Task: estimate the HSE06 result for Na2Ca(PO4)F (P21/c).
Answer: theoretical band gap 6.71 eV

Q: What does r2SCAN+U give for chromium borate (R$\bar{3}$c, #167)?
A: The atomic volume is 8.7 Å^3/atom.
In the lab, it shows a volume of 8.59 Å³/atom (diffraction).